Computed values

cubic Os<sub>2</sub>CsO<sub>6</sub> (space group No. 227) | r2SCAN+D4 | cell parameter a: 10.139 Å; vs measured: a = 10.149 Å (β-pyrochlore)
cobalt triantimonide skutterudite | PET-OMat, Reuss's bound at 300 K, on a structure that the potential relaxed and DFT didn't | B<sub>0</sub>: 79 GPa; vs measured: bulk modulus = 84 GPa (skutterudite)
P2Se5 (space group P21/c), on the r2SCAN+rVV10 structure | G0W0 and the Bethe-Salpeter equation, for the lowest exciton, which may be dark or indirect | calculated optical energy gap: 1.96 eV
EuZn2P2 (space group P-3m1) | B3LYP | ΔH<sub>f</sub>: -0.84 eV per atom
tetragonal MgTa<sub>2</sub>O<sub>6</sub> (magnesium tantalate) (space group No. 136) | HSEsol | calculated E<sub>gap</sub>: 4.45 eV; vs measured: band gap = 4.28 eV (absorption edge in optical transmission)
trigonal Pd<sub>3</sub>P<sub>2</sub>S<sub>8</sub> (palladium thiophosphate) (space group No. 164) | PBE+D3 | cell parameter a: 6.805 Å | c-axis lattice parameter: 7.261 Å; vs measured: a = 6.836, c = 7.239 Å (diffraction)
CsCl-type thallium(I) chloride | optB86b-vdW | rigidity modulus μ of the isotropic aggregate: 12.0 GPa | polycrystalline elastic modulus E: 31.6 GPa | ν<sub>iso</sub>: 0.315 | C<sub>11</sub>: 47.1 GPa | C<sub>12</sub>: 19.1 GPa | C<sub>13</sub>: 19.1 GPa; vs measured: shear modulus = 9.3 GPa, Young's modulus = 25 GPa, Poisson's ratio = 0.33, C11 = 40.3 GPa (cubic, single crystal, 298 K), C12 = 15.5 GPa (cubic, single crystal, 298 K)
KVO3 (space group Pbcm) | DFT-PBE (remark: of the electrons alone, at long wavelengths) | refractive index: 1.78 | Δn: 0.158; vs measured: refractive index = 1.72 (at 589 nm, least principal value), size of the birefringence = 0.142
OsO2 (space group P42/mnm) | vdW-DF2 | local spin moment on Os: 0.00 Bohr magnetons
monoclinic WCl<sub>4</sub> (tungsten tetrachloride) (space group No. 12) | SCAN | cell parameter a: 12.112 Å | lattice parameter b: 6.441 Å | c-axis lattice parameter: 8.192 Å | unit cell parameter beta: 130.88 degrees; vs measured: a = 11.782, b = 6.475, c = 8.062 Å (single crystal, single-crystal X-ray diffraction, on the paper's own axes)
δ-CsPbI3 (space group Pnma) | vdW-DF3-opt2 | ΔH<sub>f</sub>: -1.05 eV per atom; vs measured: formation enthalpy = -538.9 kJ/mol (solution calorimetry in DMSO)
rock-salt sodium fluoride | r2SCAN0 | ω<sub>max</sub>(Γ) with LO-TO splitting: 431 cm-1 | LO phonon frequency at Γ: 431 cm-1; vs measured: zone-centre LO phonon = 418 cm⁻¹ (cubic)
B-type samaria, r2SCAN-optimized structure | DD-r2SCANH (remark: 4f levels left out) | calculated minimum direct energy gap: 6.36 eV; vs measured: Sm2O3 (B-form, C2/m): optical gap = 5.04 eV (film, 298 K, UV absorption edge)
γ-copper iodide | AM05 | V/N: 26.6 Å³ per atom; vs measured: volume = 29.08 Å³/atom (diffraction)
orthorhombic NaNO<sub>2</sub> (sodium nitrite) (space group No. 44) | DFT (LDA) (remark: the highest of several in any direction) | LO phonon frequency at Γ: 1405 cm-1
cubic cesium silver antimony chloride | RPBE | V/N: 34.8 Å³ per atom; vs measured: volume = 30.32 Å³/atom (213 K, diffraction)
sapphire (aluminum oxide) | BLYP | C<sub>33</sub>: 449 GPa | C<sub>44</sub>: 120 GPa | C<sub>66</sub>: 147 GPa; vs measured: C33 = 498.1 GPa (single crystal, 300 K), C44 = 147 GPa (trigonal, single crystal, 298 K, adiabatic), C66 = 167 GPa (trigonal, single crystal)
orthorhombic CdCeCsSe<sub>3</sub> (space group No. 63) | PBE0 | cell parameter a: 4.430 Å | lattice parameter b: 16.162 Å | c-axis lattice parameter: 11.534 Å; vs measured: a = 4.388, b = 15.758, c = 11.424 Å (153 K, diffraction, on the paper's own axes)
alpha-quartz-type gallium arsenate (space group No. 152) | DFT-PBEsol | ΔH<sub>f</sub>: -1.53 eV per atom; vs measured: formation enthalpy = -240.6 kcal/mol (298 K)
GdPd3 (space group Pm-3m) | PBE+D3 | ΔH<sub>f</sub>: -0.87 eV per atom; vs measured: formation enthalpy = -319 kJ/mol (powder, direct synthesis calorimetry)
cubic Laves phase LaAl2 (space group Fd-3m) | optB88-vdW | V/N: 22.5 Å³ per atom
V<sub>2</sub>Ta Laves phase (space group No. 227) | rVV10 | V/N: 15.3 Å³ per atom; vs measured: volume = 15.29 Å³/atom (diffraction)
cubic aluminum arsenide | r2SCAN+D3 (remark: of the electrons alone, at long wavelengths) | refractive index: 2.86 | Δn: 0.000; vs measured: refractive index = 3 (zincblende, at 900 nm, approximate)
tetragonal TiBe<sub>12</sub> (titanium beryllide) (space group No. 139) | optB86b-vdW | cell parameter a: 7.318 Å | c-axis lattice parameter: 4.136 Å; vs measured: a = 7.35, c = 4.19 Å (D2b, alternative cell to larger D2a cell)